Calculated properties

- intermetallic Fe3Co4Pd3 [P3m1]: EAM (force field) bulk modulus 153 GPa
- Mg1 S3 Se2 Zn4 [R3m]: r2SCAN meta-GGA bulk modulus 69 GPa
- Pd2 Sb1 Te3 [P-3m1]: PET-OMat-S (machine-learned potential) bulk modulus 53 GPa
- rhombohedral InSe: rVV10 bulk modulus 28 GPa [measured: bulk modulus = 35 GPa (3-layer polytype, ultrasonic measurement)]
- intermetallic Ag9Cu [Pmmm]: GFN1-xTB (tight binding) bulk modulus 110 GPa
- intermetallic MoCo7 [P-6m2]: SevenNet-l3i5 (machine-learned potential) bulk modulus 194 GPa
- intermetallic Ti7Ni [Im-3m]: r2SCAN meta-GGA bulk modulus 121 GPa
- BaZrP2 [R-3m]: GGA-PBEsol bulk modulus 77 GPa